Calculations on Y2IrSi (space group Amm2) (-2% [001] uniaxial strain) with HISS yield a volume of 21.8 Å3/atom.

Calculations on TiZrV2N4 (space group P3m1) with BEEF-vdW yield a density of states within about 0.2 eV of the Fermi energy of 0.600 states/eV per atom.

Experimentally, unstrained Li3TaO4 (alloy, Fm-3m) has a band gap of 4.65 eV. With HSE06, we obtain for Li3TaO4 (space group C2/m) (-2% (001) biaxial strain) a calculated bandgap of 3.60 eV.

Calculations on MgHfIrAl (space group F-43m) with r2SCAN yield a calculated bandgap of 1.22 eV.